We ran optB86b-vdW on hexagonal perovskite barium nickelate (biaxially strained by +1.5% in the (10-10) plane) and found that its volume is 13.4 Å³/atom. Measurements on unstrained BaNiO3 (P63/mmc) find a volume of 13.20 Å³/atom (diffraction).

When CuZnBi (space group No. 216) is calculated with PBEsol, the volume is 19.7 Å³/atom.

When magnesium sulfide (space group No. 136) is calculated with LDA, the volume is 22.8 Å³/atom. As measured, MgS (Fm-3m) has a volume of 17.61 Å³/atom (diffraction).

When indium(III) oxide (space group No. 12) (+1.5% uniaxial deformation along [100]) is calculated with PBEsol, the volume is 12.3 Å³/atom. As measured, unstrained In2O3 (R-3c) has a volume of 12.61 Å³/atom (diffraction).

We ran vdW-DF on TiPt2S3Se3 (space group No. 156) and found that its volume is 22.6 Å³/atom.

When Zr3InB (space group No. 221) is calculated with r2SCAN, the volume is 20.2 Å³/atom.

When NbCo2Cu (space group No. 225) (biaxially strained by -0.75% in the (001) plane) is calculated with LDA, the volume is 11.7 Å³/atom.

We ran PBEsol on Cu3Sn (space group No. 194) (biaxially strained by -2% in the (0001) plane) and found that its volume is 13.6 Å³/atom. In the lab, unstrained Cu3Sn (Cmcm) shows a volume of 14.29 Å³/atom (293 K, diffraction).

When GaAl6N4As3 (space group No. 160) is calculated with PBEsol, the volume is 14.9 Å³/atom.

When RbScO2 (space group P4/nmm) (at 3 GPa) is calculated with PBEsol, the volume is 16.6 Å³/atom. Experimentally, RbScO2 (P63/mmc) at ambient pressure has a volume of 14.63 Å³/atom (diffraction).

We ran r2SCAN+rVV10 on Mo2InGaO8 (space group No. 44) and found that its volume is 11.2 Å³/atom.

We ran r2SCAN on TaZrSi (space group I4/mmm) and found that its volume is 17.6 Å³/atom.

When KPt2As2 (space group No. 139) is calculated with r2SCAN, the volume is 23.1 Å³/atom.

When TiCu3 (space group No. 59) (-3% uniaxial deformation along [010]) is calculated with PBEsol, the volume is 12.3 Å³/atom.

When Ag2CaCl4 (space group No. 12) is calculated with vdW-DF3-opt2, the volume is 25.2 Å³/atom.

When Pt2Ga2Al (space group No. 164) is calculated with GAM, the volume is 16.8 Å³/atom.

We ran r2SCAN on HfPt2Ni (space group No. 123) and found that its volume is 15.0 Å³/atom.

We ran PBEsol on TiIrHgAl (space group No. 216) and found that its volume is 15.8 Å³/atom.

We ran rev-vdW-DF2 on TaWMo4 (space group No. 65) (biaxially strained by -3% in the (010) plane) and found that its volume is 15.4 Å³/atom.

We ran r2SCAN+D3(BJ)-ATM on K2LiAlH6 (space group No. 225) and found that its volume is 11.5 Å³/atom.

When β-diniobium carbide is calculated with LDA, the volume is 13.4 Å³/atom.

We ran rev-vdW-DF2 on SrH2S2 (space group P-3m1) and found that its volume is 21.6 Å³/atom.

When SrAg2PbCl6 (space group No. 148) (+1.5% uniaxial deformation along [1-100]) is calculated with r2SCAN+rVV10, the volume is 28.5 Å³/atom.

We ran PBEsol on Na2MgSnTe4 (space group No. 10) and found that its volume is 29.0 Å³/atom.